Simulation summary

CsPbI3 (P2_1/m, monoclinic) by r²SCAN+rVV10 -> formation energy per atom -1.14 eV atom⁻¹; vs experiment: CsPbI3 (Pnma): formation enthalpy -538.9 kJ/mol (solution calorimetry in DMSO)